Simulation summary

## SrCaS2 (space group P4/mmm)
PBEsol+D3 results
ΘD (elastic): 390.1 K

## NiCu (space group Pmmn), +1.5% biaxial strain in the (001) plane
PBEsol results
net magnetization: 0.14 Bohr magnetons per atom

## Co2HfSi2 (space group I4/mmm), +2.4% biaxial strain in the (001) plane, other dimensions held
PET-OMat-S (machine-learned potential) results
energy difference ΔE with respect to the unstrained lattice: 19.35 meV atom⁻¹
mean biaxial stress (tension positive): 9.093 GPa

## HfZr2TiO8 (space group Pmm2), at 6 GPa
LDA results
computed Eg^dir: 1.832 eV

## MgZn2O3 (space group Cm), Cm order with 39% unlike pairs
MACE-MPA-0+D3(BJ) (machine-learned potential) results
cell volume per atom: 12.1 A^3/atom

## Mo2SSe3, sheet, -0.8% biaxial strain in its plane
GFN1-xTB (tight binding) results
computed Eg^dir: 1.433 eV

## LaMn2SbBi (space group P3m1)
optB88-vdW results
DOS near EF (about ±0.2 eV): 0.614 states/eV per atom
spin polarization ratio near the Fermi energy: 6.12 %
highest spin moment of any atom: 3.555 μB

## MoFeAl6 (space group C2/m), +2.4% biaxial strain in the (100) plane
PBEsol results
maximum distance from Mo to its first-shell neighbors: 2.842 Å
lattice strain Δd/d0 of the (100) planes: -1.523 %

## rock-salt NaCl, -3% uniaxial strain along [111]
PBE+D3 results
cell volume per atom: 22.4 A^3/atom
experimental value: unstrained NaCl (Fm-3m): volume 22.43 Å³/atom (298 K, diffraction)

## tetragonal zirconium(IV) oxide
PBEsol+SOC results
computed band gap Eg: 4.00 eV
experimental value: band gap 5.8 eV (tetragonal)

## CrTe2 (chromium ditelluride), 2D sheet, +2% uniaxial strain in its plane, at right angles to a shortest lattice vector
PBEsol results
remark: doubtful
energy difference ΔE with respect to the unstrained lattice: 1.373 meV atom⁻¹

## SrPbTiSnO6 (space group P42/mmc)
HSEsol results
remark: doubtful: it includes the strain energy of another functional's geometry
energy difference ΔE with respect to the F-43m ordered configuration: 8.874 meV atom⁻¹

## Li2O3 (space group Pn-3m), on the lattice of Ag2O3
r2SCAN+D3(BJ) results
remark: doubtful
DOS near EF (about ±0.2 eV): 0.619 states/eV per atom

## vesignieite BaH2Cu3V2O10 (space group C2/m), +2% biaxial strain in the (010) plane
r2SCAN results
DOS near EF (about ±0.4 eV): 0.382 states/eV per atom

## In3GaN4 (space group Pm), +2% uniaxial strain along [010]
r2SCAN results
energy difference ΔE with respect to the unstrained lattice: 3.112 meV atom⁻¹
uniaxial stress (+ tensile, − compressive): 3.429 GPa

## ScGaInAlO6 (space group Cm), -0.8% uniaxial strain along [010]
PBEsol results
remark: doubtful
mh* (harmonic average over directions): 2.005 m_0

## Sc3Si2N3O4 (space group I-4m2), at 5 GPa
r2SCAN results
cell volume per atom: 9.3 A^3/atom

## Ga3SbAs2 (space group P3m1)
PET-OMAD-S (machine-learned potential) results
G_VRH: 34.05 GPa
Young's modulus (Voigt–Reuss–Hill average): 85.05 GPa
single-crystal elastic constant C11: 106.8 GPa
single-crystal elastic constant C12: 33.12 GPa
single-crystal elastic constant C13: 27.92 GPa
single-crystal elastic constant C33: 116.8 GPa

## PbTaGe2 (space group Pmm2)
PBEsol results
lowest ω_opt(Γ) (< 0 if imaginary): -78.49 cm⁻¹

## Pb2Zn2Se3Te (space group Pm)
PET-OMAD-S (machine-learned potential) results
lowest ω_opt(Γ) (< 0 if imaginary): 30.51 cm⁻¹

## Ta4Nb2N3 (space group Cm), +2% biaxial strain in the (001) plane, other dimensions held
rSCAN results
DOS near EF (about ±0.2 eV): 0.361 states/eV per atom

## Sr2HfPbO6 (space group Fm-3m)
GW (G0W0 from PBE) results
computed Eg^dir: 3.697 eV

## Nb7Co6 μ phase
PBEsol results
cell volume per atom: 13.8 A^3/atom

## Mg3CdZn2O6 (space group Cm)
MACE-MPA-0 (machine-learned potential) results
cell volume per atom: 12.9 A^3/atom

## Ga3PAsSb (space group P3m1)
PBE0 results
computed band gap Eg: 1.11 eV

## TeSe3 (space group P4/mmm)
r2SCAN+D3(BJ) results
remark: doubtful
DOS near EF (about ±0.2 eV): 0.491 states/eV per atom

## C (carbon), 2D sheet
r2SCAN results
lowest ω_opt(Γ) (< 0 if imaginary): 888.8 cm⁻¹

## Zr2CN (space group Pmmn)
SCAN results
DOS near EF (about ±0.4 eV): 0.365 states/eV per atom

## Bi2SeTe2, sheet
PBEsol results
ionization potential: 4.70 eV

## WMoSe2Te2 (space group P3m1), -1.5% biaxial strain in the (0001) plane
PBE+rVV10L results
computed Eg^dir: 1.224 eV

## Na3SbAs2I2 (space group Fmm2)
r2SCAN+D3(BJ) results
remark: doubtful: it includes the strain energy of another functional's geometry
formation energy from the elements: -0.59 eV/atom

## alpha-bismuth orthoniobate
PBEsol results
unit cell dimension a: 5.693 Å
length of lattice vector b: 11.66 Å
lattice constant c: 4.992 Å
density ρ: 7.334 g cm⁻³
average distance from each atom to its closest neighbor: 1.950 Å
experimental value: a = 5.683, b = 11.717, c = 4.985 Å (diffraction, on the paper's own axes); BiNbO4 (phase not stated): density 7.297 g/cm³ (from XRD lattice parameters)